{"formula": "In1 Nb6 Sn1", "sg": "Pm-3, No. 200", "xc": "DFT-PBEsol", "cell volume per atom [Å^3/atom]": 18.2}
{"formula": "Np1 S1", "sg": "Fm-3m, No. 225", "xc": "DFT-r2SCAN", "cell volume per atom [Å^3/atom]": 22.0}
{"formula": "Cr1 Ni6 Sn1", "sg": "P4/mmm, No. 123", "case": "uniaxially strained by +1% along [001]", "xc": "PET-OMat-S (machine-learned potential)", "cell volume per atom [Å^3/atom]": 12.0}
{"formula": "In1 Ni3 S2 Sn1", "sg": "R-3m, No. 166", "case": "under biaxial strain of +1.5% in the (0001) plane", "xc": "r2SCAN+SOC", "cell volume per atom [Å^3/atom]": 16.3}
{"formula": "Cu2 Ga3 Sn1", "sg": "Cmmm, No. 65", "xc": "PET-OMAD-S (machine-learned potential)", "cell volume per atom [Å^3/atom]": 16.5}
{"formula": "In3 Sr1 Zn1", "sg": "I4mm, No. 107", "xc": "DFT-PBEsol", "cell volume per atom [Å^3/atom]": 25.2}
{"formula": "Fe1 Ge2 Mn1", "sg": "P4/mmm, No. 123", "case": "under biaxial strain of -0.75% in the (100) plane", "xc": "DFT-r2SCAN", "remark": "doubtful: this method may have relaxed the cell to another structure than the given one", "cell volume per atom [Å^3/atom]": 13.6}
{"formula": "Mn1 Si2", "sg": "P4/mmm, No. 123", "xc": "PET-OMat-S (machine-learned potential)", "cell volume per atom [Å^3/atom]": 13.3}
{"formula": "ordered PbS0.2Te0.8", "sg": "R-3m, No. 166", "case": "under biaxial strain of +2.25% in the (11-20) plane", "xc": "GFN1-xTB (tight binding)", "cell volume per atom [Å^3/atom]": 29.3}
{"formula": "Mo1 Ni7", "sg": "P-6m2, No. 187", "case": "under biaxial strain of -1% in the (0001) plane", "xc": "DFT-PBEsol", "cell volume per atom [Å^3/atom]": 10.8}
{"formula": "CF4 phase II", "case": "at a pressure of 2 GPa", "xc": "r2SCAN+D3(BJ)-ATM", "cell volume per atom [Å^3/atom]": 10.9, "measured": "CF4 (C2/c) at ambient pressure: volume = 13.32 Å³/atom (diffraction)"}
{"formula": "ordered HgSe0.6Te0.4", "sg": "Imm2, No. 44", "case": "at a pressure of 2 GPa", "xc": "SevenNet-l3i5 (machine-learned potential)", "cell volume per atom [Å^3/atom]": 31.6}